Ba2Pt2Au2BiAsP2 (space group P4mm, tetragonal) | LDA (remark: doubtful: it includes the strain energy of another functional's geometry) | E_f -0.8 eV atom⁻¹
M'-type LuTaO4 | PET-MAD-S 1.6 (machine-learned potential) | atomic volume 12 Å³ per atom; vs lab value: volume 11.92 Å³/atom (diffraction)
Nb2Ni7 (space group C2/m) | PET-OMat-S (machine-learned potential) | E_f -0.3 eV atom⁻¹
CaTa2O6 (space group P4/mmm, tetragonal) | HSE06 | calculated electronic band gap 3.5 eV; vs lab value: CaTa2O6 (phase not stated): band gap 4.0 eV